Simulation summary

Crystal; Space group; Case; Method; Mean atomic volume [A^3/atom]; lab value
HfTi3Si8; C222; -; PET-MAD-S 1.6 (machine-learned potential); 14; -
strontiofluorite (SrF2); -; biaxial ε∥ = +2.4%, (110) plane; MACE-MPA-0 (machine-learned potential); 17; unstrained SrF2 (Fm-3m): volume = 15.54 Å³/atom (diffraction)
TiSi2O6; C222; biaxial ε∥ = -0.75%, (100) plane; GGA-PBEsol; 16; -
Cs2CuScCl6; P-3m1; biaxial ε∥ = -1.5%, (11-20) plane; GGA-PBEsol; 26; -
WMoO4; P-6m2; uniaxial [1-100] strain of +1%; PET-MAD-S 1.6+D3(BJ) (machine-learned potential); 12; -
Si7C6Ge; Imm2; uniaxial [001] strain of +1.6%; PET-OMat-S (machine-learned potential); 12; -
tetragonal PbTiO3; -; -; BLYP; 15; volume = 12.66 Å³/atom (90 K, diffraction)
TaRuIrCo; Pmmm; -; MACE-MPA-0 (machine-learned potential); 14; -
TaMo; R-3m; -; rev-vdW-DF2; 17; -
Ga2AlN3; P63mc; -; r²SCAN; 11; -
HfSiO4; Fmmm; -; r²SCAN; 23; HfSiO4 (I41/amd): volume = 10.73 Å³/atom (diffraction)
delta′-NbN; P63/mmc; NiAs-type starting geometry; LDA; 11; volume = 10.55 Å³/atom (diffraction)
trigonal Cs3Sb2Cl9; P-3m1; -; PBE+D4; 34; Cs3Sb2Cl9 (P321): volume = 33.68 Å³/atom (diffraction)
α-B; R-3m; uniaxial [1-100] strain of +0.75%; GGA-PBEsol; 7; unstrained B (R-3m): volume = 7.32 Å³/atom (diffraction)
Sr2MgReO6; Fm-3m; at a pressure of 5 GPa; GGA-PBE; 12; Sr2MgReO6 (I4/mmm) at ambient pressure: volume = 12.30 Å³/atom (diffraction)
AgCl; P63/mmc; -; GFN1-xTB (tight binding); 26; AgCl (Fm-3m): volume = 21.33 Å³/atom (diffraction)
ZnInGaTe4; C2; biaxial ε∥ = -3%, (001) plane; PET-OMat-S (machine-learned potential); 32; -
cubic perovskite SrNbO3; -; -; GGA-PBEsol; 13; SrNbO3 (Pnma): volume = 13.07 Å³/atom (diffraction)
RuCo2NiSi8; R3m; -; GGA-PBE; 13; -
HfTiSi4N8; Pm; -; GGA-PBEsol; 12; -
ZnAuAlO4; R3m; -; MACE-MPA-0 (machine-learned potential); 12; -
K3RbSeTe4; Imm2; -; PBEsol+D3; 40; -
hcp Co; P63/mmc; -; MACE-MPA-0 (machine-learned potential); 11; volume = 11.08 Å³/atom (diffraction)
La2Ag4ZnPb; R-3m; -; GGA-PBE; 24; -